r2SCAN+rVV10 run on Heusler Ni2MnSb in Fm-3m finished: net magnetization = 1.07 μB per atom [measured: saturation moment per atom = 0.8175 μB (low-temperature magnetization)]
r2SCAN0 run on cubic RbTlSr₂F₆ in Fm3̄m finished: net magnetization = 0.00 μB per atom